NaMoSO (R3m, no. 160), +1% (0001) biaxial strain / DFT-r2SCAN / a-axis lattice constant 3.132 angstrom / c-axis length 19.51 angstrom / mass per unit volume 5.021 g/cc / nearest-neighbor distance averaged over all atoms 2.286 angstrom / shortest center-to-vertex distance in the Mo coordination polyhedron 2.237 angstrom / distance from molybdenum to the furthest atom in its first coordination sphere 2.384 angstrom
HfTa2Si6 (C222, no. 21), +1.6% (010) biaxial strain / DFT-PBE / a-axis lattice constant 4.946 angstrom / unit-cell edge length b 8.329 angstrom / c-axis length 6.784 angstrom / mass per unit volume 8.423 g/cc / nearest-neighbor distance averaged over all atoms 2.625 angstrom / shortest center-to-vertex distance in the Si coordination polyhedron 2.600 angstrom
Mg6ZnS7 (R-3m, no. 166) / DFT-PBE / a-axis lattice constant 3.687 angstrom / c-axis length 63.16 angstrom / mass per unit volume 2.918 g/cc / nearest-neighbor distance averaged over all atoms 2.602 angstrom / shortest center-to-vertex distance in the S coordination polyhedron 2.571 angstrom / distance from sulfur to the furthest atom in its first coordination sphere 2.619 angstrom
RbGaCuAs2 (P-4m2, no. 115), P = 6 GPa / DFT (LDA) / a-axis lattice constant 3.717 angstrom / c-axis length 8.114 angstrom / mass per unit volume 5.460 g/cc / nearest-neighbor distance averaged over all atoms 2.567 angstrom / shortest center-to-vertex distance in the Rb coordination polyhedron 3.106 angstrom / distance from rubidium to the furthest atom in its first coordination sphere 3.106 angstrom
K2NiCrF7 (Imma) / PBE+U / a-axis lattice constant 7.598 angstrom / unit-cell edge length b 10.76 angstrom / c-axis length 8.021 angstrom
Lu4IrAuAg2 (R-3m, no. 166), uniaxial strain ε = -2.4% along [0001] / DFT-PBEsol / a-axis lattice constant 4.895 angstrom / c-axis length 23.19 angstrom / mass per unit volume 13.51 g/cc / nearest-neighbor distance averaged over all atoms 2.855 angstrom / shortest center-to-vertex distance in the Ag coordination polyhedron 2.872 angstrom / distance from silver to the furthest atom in its first coordination sphere 3.453 angstrom
NbRu (P4/mmm), at 15 GPa / DFT-PBEsol / a-axis lattice constant 2.976 angstrom / c-axis length 3.306 angstrom / mass per unit volume 11.00 g/cc / nearest-neighbor distance averaged over all atoms 2.676 angstrom / shortest center-to-vertex distance in the Ru coordination polyhedron 2.676 angstrom / distance from ruthenium to the furthest atom in its first coordination sphere 3.306 angstrom; vs experimental value: NbRu (P4/mmm) at ambient pressure: a = 3, c = 3.38 Å (diffraction)
NbP (I41md, no. 109), uniaxial strain ε = +3% along [001] / DFT-PBE / a-axis lattice constant 3.316 angstrom / c-axis length 11.79 angstrom / mass per unit volume 6.348 g/cc / nearest-neighbor distance averaged over all atoms 2.547 angstrom / shortest center-to-vertex distance in the Nb coordination polyhedron 2.547 angstrom / distance from niobium to the furthest atom in its first coordination sphere 2.561 angstrom; vs experimental value: unstrained NbP (tetragonal, I41md): density 6.5 g/cm³ (298 K); unstrained NbP (β, NbAs type, I41md): a = 3.334, c = 11.378 Å
PtPdSe2S2 (P21/c), -0.8% biaxial strain in the (001) plane / DFT-PBEsol / a-axis lattice constant 5.624 angstrom / unit-cell edge length b 7.934 angstrom / c-axis length 5.546 angstrom / mass per unit volume 7.027 g/cc / nearest-neighbor distance averaged over all atoms 2.280 angstrom / shortest center-to-vertex distance in the Pd coordination polyhedron 2.319 angstrom
ordered Sn0.5Si0.5O2 (Cmmm, no. 65) / DFT-PBEsol / a-axis lattice constant 6.275 angstrom / unit-cell edge length b 6.437 angstrom / c-axis length 2.956 angstrom / mass per unit volume 5.862 g/cc / nearest-neighbor distance averaged over all atoms 1.839 angstrom / shortest center-to-vertex distance in the O coordination polyhedron 1.761 angstrom
Fe3PtNi8 (Pmmm, no. 47) / DFT-PBEsol / a-axis lattice constant 3.541 angstrom / unit-cell edge length b 3.542 angstrom / c-axis length 10.58 angstrom / mass per unit volume 10.41 g/cc / nearest-neighbor distance averaged over all atoms 2.470 angstrom / shortest center-to-vertex distance in the Ni coordination polyhedron 2.459 angstrom
WCrO6, two-dimensional structure / DFT-PBE / a-axis lattice constant 3.585 angstrom / unit-cell edge length b 3.901 angstrom / nearest-neighbor distance averaged over all atoms 1.725 angstrom / thickness between the outermost atoms 6.215 angstrom / shortest center-to-vertex distance in the Cr coordination polyhedron 1.575 angstrom / distance from chromium to the furthest atom in its first coordination sphere 1.603 angstrom
Pb2ZrTiO6 (Fm-3m) / DFT-PBE / a-axis lattice constant 8.148 angstrom / mass per unit volume 7.975 g/cc / nearest-neighbor distance averaged over all atoms 2.170 angstrom
Cd5ZnSSe5 (Cm), +1.2% uniaxial strain along [010] / DFT-r2SCAN / a-axis lattice constant 22.13 angstrom / unit-cell edge length b 4.295 angstrom / c-axis length 7.330 angstrom / mass per unit volume 5.341 g/cc / nearest-neighbor distance averaged over all atoms 2.554 angstrom / shortest center-to-vertex distance in the Zn coordination polyhedron 2.454 angstrom
MnCu7Sb4 (Amm2, no. 38) / DFT-PBE / a-axis lattice constant 4.033 angstrom / unit-cell edge length b 8.049 angstrom / c-axis length 12.42 angstrom / mass per unit volume 8.127 g/cc / nearest-neighbor distance averaged over all atoms 2.629 angstrom / shortest center-to-vertex distance in the Mn coordination polyhedron 2.603 angstrom
Al2NP (R3m, no. 160), -0.75% (0001) biaxial strain / DFT-PBE / a-axis lattice constant 3.457 angstrom / c-axis length 17.54 angstrom / mass per unit volume 2.715 g/cc / nearest-neighbor distance averaged over all atoms 2.037 angstrom / shortest center-to-vertex distance in the N coordination polyhedron 1.913 angstrom / distance from nitrogen to the furthest atom in its first coordination sphere 2.065 angstrom